Computed values

Au3Cu5 (Cmmm), +2.4% biaxial strain in the (001) plane | GGA-PBEsol | density of states within about 0.2 eV of the Fermi level: 0.258 states/eV per atom | energy relative to the unstrained cell: 5.686 meV/atom | mean in-plane stress, positive in tension: 2.440 GPa
Cd2Fe3Si (R-3m), +2.4% biaxial strain in the (0001) plane, other dimensions held | LDA | density of states within about 0.2 eV of the Fermi level: 0.835 states/eV per atom | spin polarisation near the Fermi level: -53.57 % | largest spin moment on one atom: 1.846 μB | mean in-plane stress, positive in tension: 7.827 GPa
La2CuGa (Pmm2, No. 25) | GGA-PBEsol | volume: 23.2 Å³ per atom
Ir2CoNi (C2/m), -0.75% uniaxial strain along [100] | N12 | volume: 12.4 Å³ per atom
InGaSSe2 (Cc, No. 9) | r²SCAN | formation energy: -0.72 eV per atom
c-BP, -2.4% uniaxial deformation along [001], cell otherwise fixed | HSE06 (remark: without LO-TO splitting) | highest zone-center phonon: 862 cm⁻¹; vs expt.: unstrained BP (zinc blende, F-43m): highest zone-centre phonon = 794 cm⁻¹ (300 K, Raman scattering)
Ni2Ag5 (C2/m, No. 12) | HSEsol+SOC | volume: 14.9 Å³ per atom
Si2CGe (P-4m2, No. 115), uniaxially strained by -1.5% along [100] | r²SCAN | lowest optical phonon at the zone centre (negative if imaginary): 92.50 cm⁻¹
TiRuCoGa (F-43m, No. 216), at p = 8 GPa | r²SCAN | density of states within about 0.2 eV of the Fermi level: 0.105 states/eV per atom
Ag2GeS3 (Cmc21, No. 36) | GGA-PBEsol | theoretical smallest direct gap: 0.559 eV; vs expt.: smallest direct gap = 2.13 eV (powder, UV-vis diffuse reflectance)
HfTiO4 (I41md) | r²SCAN | theoretical smallest direct gap: 2.928 eV
Sn3S2Te4 (P3m1, No. 156), lattice fixed to that of Zr3S2Te4 | HSE06 | theoretical band gap: 0.00 eV
Tl2SBr6 (Fm-3m, No. 225) | optPBE-vdW | formation energy: -0.68 eV per atom
MgYCu2 (P4/mmm, No. 123) | PET-OMat-S (machine-learned potential) | shear modulus (Hill average): 25.53 GPa | Young's modulus (Hill average): 67.19 GPa | elastic constant C11: 76.39 GPa | elastic constant C12: 49.02 GPa | elastic constant C13: 52.69 GPa | elastic constant C33: 88.14 GPa
KLuS2 (R-3m, No. 166) | SCAN | theoretical band gap: 2.69 eV; vs expt.: optical gap = 4.03 eV (at room temperature, by photoluminescence excitation, on Eu-doped single-crystalline platelets)
SrMg2Au (Cmcm) | GGA-PBEsol | bulk modulus: 40 GPa